Nb3AlSi2Sb3 (Pmmn) by r2SCAN meta-GGA → shear modulus 102 GPa, Young's modulus 245 GPa
Ruddlesden-Popper Ba2ZrO4 by r2SCAN meta-GGA → calculated band gap 3.62 eV
triclinic Ca1 H10 Rb2 Si2 Zn2 (P-1) by r2SCAN meta-GGA → density 2.32 g/cm³, energy above competing phases 36 meV/atom, cohesive energy 2.54 eV/atom
monoclinic niobium trisulfide(001) (P2_1/m) by r2SCAN+rVV10 → surface energy 0.19 J/m2
TlIn7Ga16N24 (Pm), (12-1) surface by r2SCAN meta-GGA → surface energy 1.74 J/m2
monoclinic CaHg2O2 (calcium mercury oxide) (C2/m) by HSE06 hybrid DFT → calculated band gap 2.28 eV
orthorhombic Ta14NbSn intermetallic (Cmmm) by r2SCAN meta-GGA → net moment 0.00 μB/atom
orthorhombic BaPb2F6 (barium lead fluoride) (Pnma) by r2SCAN+U → shear modulus 11 GPa, Young's modulus 31 GPa
triclinic I2 Nb1 S1 Te1 (P-1) by G₀W₀@r2SCAN (with r2SCAN's spin-orbit coupling added) → calculated least direct gap by G0W0 with spin-orbit coupling 2.01 eV, calculated excess of the least direct gap over the band gap by G0W0 with spin-orbit coupling 0.20 eV
Bi2Te3 (P-3m1) by r2SCAN+D4 → shear modulus 14 GPa, Young's modulus 35 GPa; vs experimental value: Bi2Te3 (R-3m): shear modulus = 18 GPa (polycrystal, 300 K, resonant ultrasound), Young's modulus = 32 GPa
rhombohedral Au2Hf3Zr4N6 (gold hafnium zirconium nitride) (R-3m), (0001) surface by r2SCAN meta-GGA → adsorption energy of F by r2SCAN -0.02 eV
Ti2Ni4Pd5Al (P4/mmm), neutral Ti vacancy by DFT-LDA → change of the net moment by a vacancy 0.00 μB
monoclinic B2 Bi1 Ga1 O6 (C2) by HSE06 hybrid DFT → calculated least direct gap 5.94 eV
rhombohedral Fe1 Mn1 Nb1 Ni1 O6 (R3) by r2SCAN+rVV10 → largest atomic moment 3.92 μB, magnetisation 0.22 T, lead of parallel spins over the best other order -186 meV per magnetic atom
orthorhombic HfMoSi (hafnium molybdenum silicide) (Pnma), (001) surface by r2SCAN meta-GGA → work function 4.30 eV
monoclinic strontium carbide (C2/m) by r2SCAN meta-GGA → volume 19.4 Å³/atom; vs experimental value: SrC2 (I4/mmm): volume = 19.09 Å³/atom (diffraction)